Lattice constant c: theory against experiment

BaCuBi (P63/mmc)
- lab: 9.438 Å (diffraction)
- calculated, GGA-PBEsol: 9.427 Å
- calculated, r²SCAN: 9.605 Å

Li6UO6 (R-3m)
- lab: 7.352 Å (diffraction)
- calculated, GGA-PBEsol: 7.359 Å
- calculated, r²SCAN: 7.353 Å
- calculated, HSE: 7.338 Å

RhC6N6H3 (P-31m)
- lab: 5.89 Å (trigonal)
- calculated, HSE: 5.661 Å

Cs2LiGaF6 (P-3m1)
- lab: 5.086 Å
- calculated, GGA-PBEsol: 5.073 Å